| compound | symmetry | case | lab value | functional | calculated band-gap energy [eV] |
|---|---|---|---|---|---|
| HgBeTe2 | I-42d, no. 122 | start: r²SCAN | - | GW (G₀W₀@r²SCAN) | 2.08 |
| PbZrO4 | I41/a, no. 88 | - | - | HSE | 3.00 |
| MgZn3O4 | Cm, no. 8 | - | Mg0.25Zn0.75O (alloy, wurtzite, P63mc): band gap 3.8 eV (film, 300 K, optical absorption) | HSE | 3.10 |
| AgCuCdSiS4 | Pc | - | - | r²SCAN | 1.37 |
| Y24Al7OsO48 | Cm, no. 8 | - | - | HSE | 1.98 |
| K2CaPbO4 | P2/m, no. 10 | - | - | DD-r²SCANH with spin-orbit coupling | 3.64 |
| Rb2Cu2ZrTe4 | C222 | - | - | HSE | 1.84 |
| dimorphite (As4S3) | - | - | - | an optimally tuned hybrid with spin-orbit coupling | 3.36 |
| β-PbO | Pbcm | - | band gap 2.8 eV (massicot (β), approximate value) | vdW-DF-cx | 1.97 |
| Li2CaGeSe4 | I-42m, no. 121 | - | - | HSE06+D3 | 2.03 |
| Mn2TiS6 | P-3m1, no. 164 | - | - | HSE | 0.46 |
| RbSnIO6 | P6322 | - | - | HSE | 4.18 |
| Ge4TeSe3 | R3m, no. 160 | - | - | HSE | 0.36 |
| Rb2SeCl4 | P4/mmm, no. 123 | - | - | DD-r²SCANH with spin-orbit coupling | 4.71 |
| LiHfON | P4/mmm, no. 123 | - | - | HSE | 0.73 |
| Cu2InGaS4 | I-42m, no. 121 | - | - | DD-r²SCANH with spin-orbit coupling | 1.42 |
| LaMgAl3O7 | Cmm2, no. 35 | - | - | DD-r²SCANH with spin-orbit coupling | 7.25 |
| Mg5Te3Se2 | I-4m2, no. 119 | - | - | HSE | 3.04 |
| In2SnBr6 | R3, no. 146 | - | - | HSE | 2.69 |
| Zr7MoO16 | P1 | - | - | HSE | 2.95 |
| Li3BiSiO5 | Pna21, no. 33 | - | - | r²SCAN | 3.80 |
| MgNi4O6 | Cmcm, no. 63 | - | - | r²SCAN | 0.00 |
| CuAs2 | P21/c, no. 14 | - | - | HSE | 1.08 |
| Li3LuCl6 | C2, no. 5 | - | - | HSE | 6.84 |
| Ca8Nb7VO24(O2)4 | P1, no. 1 | start: HSE06 | - | G₀W₀@HSE06 with spin-orbit coupling | 4.20 |
| BaCaCdSe3 | Cmcm | - | - | HSE | 2.72 |
| pseudowollastonite-type SrGeO3 | C2/c | - | band gap 5.2 eV (optical transmission) | r²SCAN | 4.06 |
| PbSn3O5 | P21, no. 4 | - | - | r²SCAN | 0.13 |
| double perovskite La2MgSnO6 | - | - | - | G0W0 with spin-orbit coupling | 6.54 |
| Ca8NiPt7F48 | R-3, no. 148 | - | - | r²SCAN | 0.98 |
| epsilon-CoSi | - | - | - | r²SCAN+rVV10 | 0.00 |
| Cu16Ga15CrSe24S8 | P1, no. 1 | - | - | r²SCAN | 0.16 |